Simulation summary

Pt3Rh2La (Cmmm, no. 65) by r2SCAN → shear modulus 80.9 GPa, Young's modulus 213 GPa, transverse contraction ratio 0.32, crystal density 14.2 g cm⁻³, incompressibility K 191 GPa, Ranganathan–Ostoja-Starzewski anisotropy index 0.20
CuMnCaC (P4/nmm, no. 129) by r2SCAN → shear modulus 40.5 GPa, Young's modulus 105 GPa, transverse contraction ratio 0.30, crystal density 4.79 g cm⁻³, incompressibility K 87.0 GPa, Ranganathan–Ostoja-Starzewski anisotropy index 4.2
Ca2FeTa2O8 (C2/c) by r2SCAN+U → shear modulus 43.2 GPa, Young's modulus 114 GPa, transverse contraction ratio 0.32, crystal density 6.42 g cm⁻³, incompressibility K 101 GPa, Ranganathan–Ostoja-Starzewski anisotropy index 1.3
InLiGeO4 (Pnma, no. 62) by r2SCAN → shear modulus 56.9 GPa, Young's modulus 144 GPa, transverse contraction ratio 0.27, crystal density 5.25 g cm⁻³, incompressibility K 104 GPa, Ranganathan–Ostoja-Starzewski anisotropy index 0.11
iron indium sulfide (I-42m, no. 121) by r2SCAN+rVV10 → shear modulus 19.4 GPa, Young's modulus 49.9 GPa, transverse contraction ratio 0.29, crystal density 4.08 g cm⁻³, incompressibility K 38.7 GPa, Ranganathan–Ostoja-Starzewski anisotropy index 1.7; vs experiment: FeIn2S4 (indite, Fd-3m): density 4.59 g/cm³ (given as specific gravity)
ordered TiGe0.25Si1.75 (P-1, no. 2) by r2SCAN → shear modulus 110 GPa, Young's modulus 259 GPa, transverse contraction ratio 0.17, crystal density 4.42 g cm⁻³, incompressibility K 128 GPa, Ranganathan–Ostoja-Starzewski anisotropy index 0.28
Mn3FeAs4 (P2/m) by r2SCAN → shear modulus 45.0 GPa, Young's modulus 114 GPa, transverse contraction ratio 0.27, crystal density 6.45 g cm⁻³, incompressibility K 81.5 GPa, Ranganathan–Ostoja-Starzewski anisotropy index 0.51
Ni6ZrSc5 (Cmmm, no. 65) by r2SCAN → shear modulus 49.1 GPa, Young's modulus 130 GPa, transverse contraction ratio 0.32, crystal density 5.87 g cm⁻³, incompressibility K 120 GPa, Ranganathan–Ostoja-Starzewski anisotropy index 0.00
GaCuTa4 (I422, no. 97) by r2SCAN → shear modulus 115 GPa, Young's modulus 292 GPa, transverse contraction ratio 0.27, crystal density 14.5 g cm⁻³, incompressibility K 210 GPa, Ranganathan–Ostoja-Starzewski anisotropy index 0.15
ScFe3Ge2 (P63/mmc) by r2SCAN → shear modulus 56.2 GPa, Young's modulus 144 GPa, transverse contraction ratio 0.28, crystal density 6.71 g cm⁻³, incompressibility K 105 GPa, Ranganathan–Ostoja-Starzewski anisotropy index 0.46
ErNaO2 (R-3m, no. 166) by r2SCAN → shear modulus 63.2 GPa, Young's modulus 155 GPa, transverse contraction ratio 0.23, crystal density 6.90 g cm⁻³, incompressibility K 90.8 GPa, Ranganathan–Ostoja-Starzewski anisotropy index 1.1
Mg2As2O7·2H2O (P2_1/c, no. 14) by r2SCAN → shear modulus 37.6 GPa, Young's modulus 93.4 GPa, transverse contraction ratio 0.24, crystal density 3.30 g cm⁻³, incompressibility K 58.1 GPa, Ranganathan–Ostoja-Starzewski anisotropy index 0.38; vs experiment: MgHAsO4(H2O)0.5 (alloy, monoclinic): density 3.155 g/cm³ (288 K, synthetic, specific gravity)
TaCu3TeS3 (R3m, no. 160) by r2SCAN → shear modulus 27.2 GPa, Young's modulus 67.1 GPa, transverse contraction ratio 0.23, crystal density 5.61 g cm⁻³, incompressibility K 41.9 GPa, Ranganathan–Ostoja-Starzewski anisotropy index 0.28
Be2MgN2 (P-3m1, no. 164) by r2SCAN → shear modulus 182 GPa, Young's modulus 418 GPa, transverse contraction ratio 0.15, crystal density 3.09 g cm⁻³, incompressibility K 198 GPa, Ranganathan–Ostoja-Starzewski anisotropy index 0.21
TeSO4 (Cc, no. 9) by r2SCAN → shear modulus 19.2 GPa, Young's modulus 45.9 GPa, transverse contraction ratio 0.20, crystal density 4.10 g cm⁻³, incompressibility K 24.4 GPa, Ranganathan–Ostoja-Starzewski anisotropy index 3.0
ordered Hf2.5Ti0.5In2 (P4/mmm, no. 123) by r2SCAN → shear modulus 53.9 GPa, Young's modulus 139 GPa, transverse contraction ratio 0.28, crystal density 11 g cm⁻³, incompressibility K 107 GPa, Ranganathan–Ostoja-Starzewski anisotropy index 1.3
mullite-type Mn2BiO5 by r2SCAN+U → shear modulus 72.0 GPa, Young's modulus 185 GPa, transverse contraction ratio 0.29, crystal density 7.08 g cm⁻³, incompressibility K 137 GPa, Ranganathan–Ostoja-Starzewski anisotropy index 0.38; vs experiment: density 7.133 g/cm³ (pycnometry), bulk modulus 138 GPa (synchrotron powder XRD in diamond anvil cell)
Ir3NbCa2 (P6_3/mmc, no. 194) by r2SCAN → shear modulus 58.3 GPa, Young's modulus 156 GPa, transverse contraction ratio 0.34, crystal density 11.2 g cm⁻³, incompressibility K 158 GPa, Ranganathan–Ostoja-Starzewski anisotropy index 0.69
glauberite (sodium calcium sulfate) by r2SCAN → shear modulus 28.6 GPa, Young's modulus 71.9 GPa, transverse contraction ratio 0.26, crystal density 2.82 g cm⁻³, incompressibility K 47.6 GPa, Ranganathan–Ostoja-Starzewski anisotropy index 0.63; vs experiment: density 2.8 g/cm³ (glauberite, specific gravity)
Cu3K3As2 (R-3m, no. 166) by r2SCAN → shear modulus 13.0 GPa, Young's modulus 33.6 GPa, transverse contraction ratio 0.30, crystal density 3.89 g cm⁻³, incompressibility K 27.2 GPa, Ranganathan–Ostoja-Starzewski anisotropy index 3.0
Au6CuPd (P4/mmm, no. 123) by r2SCAN → shear modulus 26.2 GPa, Young's modulus 74.6 GPa, transverse contraction ratio 0.42, crystal density 17 g cm⁻³, incompressibility K 158 GPa, Ranganathan–Ostoja-Starzewski anisotropy index 0.97
Sr2HfSnO6 (P21/c) by r2SCAN → shear modulus 91.7 GPa, Young's modulus 232 GPa, transverse contraction ratio 0.27, crystal density 7.02 g cm⁻³, incompressibility K 166 GPa, Ranganathan–Ostoja-Starzewski anisotropy index 0.02
alpha-calcium digermanide by r2SCAN → shear modulus 39.4 GPa, Young's modulus 96.1 GPa, transverse contraction ratio 0.22, crystal density 4.37 g cm⁻³, incompressibility K 56.8 GPa, Ranganathan–Ostoja-Starzewski anisotropy index 0.05
Pd2BiLiO4 (P4/nmm, no. 129) by r2SCAN → shear modulus 31.0 GPa, Young's modulus 82.8 GPa, transverse contraction ratio 0.34, crystal density 7.86 g cm⁻³, incompressibility K 81.3 GPa, Ranganathan–Ostoja-Starzewski anisotropy index 0.90
Sr4HfZr3O12 (P-1) by r2SCAN → shear modulus 91.3 GPa, Young's modulus 231 GPa, transverse contraction ratio 0.26, crystal density 5.97 g cm⁻³, incompressibility K 162 GPa, Ranganathan–Ostoja-Starzewski anisotropy index 0.03
Cr2FeAl (Immm) by r2SCAN → shear modulus 106 GPa, Young's modulus 246 GPa, transverse contraction ratio 0.17, crystal density 6.23 g cm⁻³, incompressibility K 122 GPa, Ranganathan–Ostoja-Starzewski anisotropy index 0.51
Al2Rh2Fe2TiHf (P-4m2, no. 115) by r2SCAN → shear modulus 128 GPa, Young's modulus 317 GPa, transverse contraction ratio 0.24, crystal density 9.07 g cm⁻³, incompressibility K 205 GPa, Ranganathan–Ostoja-Starzewski anisotropy index 0.00
As10Te3 (R-3m) by r2SCAN+rVV10 → shear modulus 25.5 GPa, Young's modulus 63.3 GPa, transverse contraction ratio 0.24, crystal density 6.00 g cm⁻³, incompressibility K 30.4 GPa, Ranganathan–Ostoja-Starzewski anisotropy index 3.8
Hf3N4 (C2/m) by r2SCAN → shear modulus 130 GPa, Young's modulus 323 GPa, transverse contraction ratio 0.24, crystal density 10.7 g cm⁻³, incompressibility K 207 GPa, Ranganathan–Ostoja-Starzewski anisotropy index 0.28; vs experiment: Hf3N4 (cubic (c-Hf3N4), I-43d): density 13.06 g/cm³; Hf3N4 (phase not stated): bulk modulus 227 GPa
Pb3Eu (Pm-3m, no. 221) by r2SCAN → shear modulus 23.3 GPa, Young's modulus 59.3 GPa, transverse contraction ratio 0.27, crystal density 10.7 g cm⁻³, incompressibility K 43.4 GPa, Ranganathan–Ostoja-Starzewski anisotropy index 0.08
SnV(PO4)2 (P21/m) by r2SCAN+U → shear modulus 47.4 GPa, Young's modulus 110 GPa, transverse contraction ratio 0.16, crystal density 4.14 g cm⁻³, incompressibility K 54.4 GPa, Ranganathan–Ostoja-Starzewski anisotropy index 0.28
In2RhGd (Cmcm, no. 63) by r2SCAN → shear modulus 30.5 GPa, Young's modulus 82.6 GPa, transverse contraction ratio 0.35, crystal density 9.30 g cm⁻³, incompressibility K 93.4 GPa, Ranganathan–Ostoja-Starzewski anisotropy index 2.5